DFT results

Q: What does r2SCAN give for AlBaCa₂ (P4/mmm) (fixed BaCa₂Mg cell)?
A: The average nearest-neighbor distance ⟨dNN⟩ is 3.529 Å and the average distance from the Al site to its 8 nearest neighbors is 3.361 Å.

Task: estimate the rVV10 result for cuprous sulfide (C2/m).
Answer: average volume per atom 15.4 Å3/atom
Measurements on Cu2S (P43212) find a volume of 15.02 Å³/atom (diffraction).

Q: What does PBEsol give for InNaS₂ (R3̄m)?
A: The softest optical mode frequency at q = 0 (negative if unstable) is 122.0 cm^-1, the isotropic average of the lattice thermal conductivity tensor at 300 K is 2.709 W/m-K, the phonon thermal conductivity perpendicular to the c-axis at 300 K is 3.208 W/m-K, the lattice thermal conductivity in the c direction at 300 K is 1.711 W/m-K and the mean κ_lat of the monoisotopic crystal at T = 300 K is 2.712 W/m-K.

Task: estimate the rev-vdW-DF2 result for AlC₂NbTi₂ (P6₃mc).
Answer: DOS within ~0.4 eV of EF 0.349 states/eV per atom

Q: What does PBEsol give for BaO₅SiSr₂ (Fmmm)?
A: The average volume per atom is 14.8 Å3/atom.

Q: What does PBEsol give for ordered Ga₀.₅Al₀.₂₅In₀.₂₅As₀.₇₅Sb₀.₂₅ (Cm)?
A: The polycrystalline P-wave velocity is 4.561 km/s, the shear sound speed (polycrystalline) is 2.578 km/s and the ΘD (elastic) is 290.4 K.

Task: estimate the LDA result for ordered In₀.₂Al₀.₈P₀.₆As₀.₄ (R3m).
Answer: formation energy per atom -0.49 eV per atom

Q: What does HSE06 give for Hf₃O₈W (Immm)?
A: The average volume per atom is 12.3 Å3/atom.

Task: estimate the HSE06 result for KSSb (P2₁/m).
Answer: computed VBM–CBM gap 1.05 eV

Q: What does DD-r2SCANH give for ordered TiS₂Br₁.₅Cl₀.₅ (P1) (fixed Hf₂S₄Br₃Cl cell)?
A: The computed minimum direct energy gap is 2.424 eV.

Q: What does rev-vdW-DF2 give for AsISe (P3m1)?
A: The directionally averaged hole effective mass (harmonic mean) is 0.529 mₑ, the Hill shear modulus is 15.73 GPa, the VRH Young's modulus is 39.59 GPa, the stiffness matrix element C11 is 75.37 GPa and the stiffness matrix element C12 is 23.25 GPa.

Task: estimate the HSE06 result for ordered LaIn₁.₅Ga₀.₅Al₂ (Amm2).
Answer: average volume per atom 23.3 Å3/atom